Q: What does DFT (PBEsol) give for the (010) surface of BiSbSTe2 (Pm) (6.3 Å film) (remark: doubtful)?
A: The WF is 4.83 eV.

Q: What does DFT (PBEsol) give for neutral antisite bismuth on the manganese sublattice (BiMn) in a sheet of Bi₂MnTe₄ (28 atoms per supercell)?
A: The WF is 4.02 eV.

Q: What does DFT (PBEsol) give for a (11-20) slab of silver subfluoride (Ag₂F) (P-3m1) (film 7.4 angstroms in thickness)?
A: The WF is 4.43 eV.

Q: What does DFT (PBE) give for substitutional lead on the titanium site (PbTi) in a sheet of TiCl₃ (25% Pb doping)?
A: The WF is 5.38 eV.

Q: What does DFT (PBEsol) give for ZnNi₂Fe(110) (Pmmm) (film 6.1 angstroms in thickness)?
A: The WF is 4.94 eV.

Task: estimate the DFT (PBE) result for Al₆NbTa(010) (C2/m) (film 3.9 angstroms in thickness).
Answer: WF 4.18 eV

Task: estimate the DFT (PBE) result for the (100) surface of TiVO4 (Cmmm) (9.8 Å film).
Answer: WF 5.97 eV

Q: What does DFT (PBE) give for C14 Al₂Hf(10-10) (P6₃/mmc) (film 13.5 angstroms in thickness)?
A: The WF is 3.60 eV.

Task: estimate the optB88-vdW result for a sheet of 4H-NbSe2 (P-6m2) (2 layers).
Answer: WF 5.82 eV
As measured, NbSe2 (P63/mmc) has a work function of 5.9 eV.

Q: What does DFT (PBE) give for the (110) surface of LiGe (I41/a) (10.5 Å film)?
A: The WF is 3.73 eV.

Task: estimate the DFT-LDA result for TiZrSi₂(010) (Pmc2₁) (film 10.3 angstroms in thickness).
Answer: WF 4.00 eV

Task: estimate the DFT (PBE) result for a 2D form of VSe₂ (P-3m1) (number of layers: 2).
Answer: WF 4.97 eV
As measured, VSe2 (P-3m1) has a work function of 5 eV (film, 1 layer, 300 K, synchrotron photoemission).

Q: What does DFT (PBE) give for the (111) surface of L12 TiZn3 (Pm-3m) (6.7 Å film)?
A: The WF is 3.94 eV.

Q: What does DFT (PBEsol) give for β-Sn(110) (film 8.2 angstroms in thickness)?
A: The WF is 4.43 eV.
Experiment gives Sn (β (white), I41/amd) a work function of 4.42 eV (photoelectric).

Q: What does r²SCAN+rVV10 give for RhRuO₄(001) (P2₁/c) (film 7.7 angstroms in thickness)?
A: The WF is 5.61 eV.

Q: What does r²SCAN+D3(BJ) give for a 2D form of MoSe₂ (P2₁/m) (1 layer thick)?
A: The WF is 5.33 eV.
When MoSe2 (hexagonal monolayer, P63/mmc) is measured, the work function is 4.35 eV (monolayer, film, 300 K, UPS).